When K₂Nb₃SbO₁₁ in R-3c is calculated with DFT (r2SCAN), the volume is 12.3 Å³/atom.
We ran DFT-PBEsol on TiGe in Pnma and found that its shear modulus is 81 GPa and its Young's modulus is 203 GPa.
When LaMg₃As₃ in P6₃mc is calculated with r²SCAN+rVV10, the calculated band gap is 0.98 eV.
When Sc₃MoN₄ in C2 is calculated with DFT (r2SCAN), the largest atomic moment is 0.94 μB and the magnetisation is 0.00 T.
We ran DFT (r2SCAN) on the Co₅Si₃(10-11) surface in P6₃/mcm and found that its surface energy is 1.93 J/m2.
We ran r²SCAN+DMFT at 600 K with a fixed double counting, paramagnetic on V₂CoRu₃GeAs in Pmm2 (double counting: fixed, bands: r2scan, kelvin: 600) and found that its paramagnet's gap by DMFT is 0.0 eV, its paramagnet's largest lasting local moment along one axis by DMFT is 0.67 μB and its largest instantaneous local moment along one axis by DMFT is 1.87 μB.
We ran r²SCAN+U on ZnNi₃FeRuO₈ in R3m and found that its shear modulus is 63 GPa and its Young's modulus is 170 GPa.
We ran r²SCAN+rVV10 on ErYO₂(SeO₄) in P-1 and found that its formation energy is -2.64 eV/atom.
When MgGeO3 in R3c is calculated with hybrid DFT (HSE06), the calculated band gap is 4.64 eV. Measurements on MgGeO3 (Pbca) find an optical gap of 5.68 eV (polycrystal, 295 K, diffuse reflectance).
We ran r²SCAN+rVV10 on Sn2(PO4)F in P21/c and found that its volume is 16.2 Å³/atom.
We ran DFT (r2SCAN) on GaMo₃O₆ in R-3 and found that its largest atomic moment is 0.48 μB, its magnetisation is 0.00 T and its lead of parallel spins over the best other order is -49 meV per magnetic atom.
When PtAl₄Ge₅ in R-3m is calculated with DFT (r2SCAN), the magnetic moment is 0.00 μB/atom.